BaSi2 (space group P6/mmm, #191), uniaxially strained by +0.5% along [1-100]
functional: DFT-PBEsol
length of lattice vector a: 4.114 Å
lattice constant c: 5.011 Å
density: 4.394 g/cm^3
mean nearest-neighbour distance: 2.728 Å
shortest center-to-vertex distance in the Ba coordination polyhedron: 3.444 Å
maximum distance from Ba to its first-shell neighbors: 3.458 Å
experiment: unstrained BaSi2 (P6/mmm): a = 4.39, c = 4.83 Å (diffraction); unstrained BaSi2 (orthorhombic BaSi2 type, Pnma): density = 3.54 g/cm³

Ba2Ni5Ge4 (space group C2/m), +1.6% biaxial strain in the (010) plane
functional: DFT-r2SCAN
length of lattice vector a: 12.67 Å
length of lattice vector b: 3.999 Å
lattice constant c: 9.692 Å
density: 6.612 g/cm^3
mean nearest-neighbour distance: 2.518 Å
shortest center-to-vertex distance in the Ba coordination polyhedron: 3.392 Å
experiment: Ba2Ni5Ge4 (C2/m): a = 12.523, b = 4.056, c = 9.503 Å (on the paper's own axes)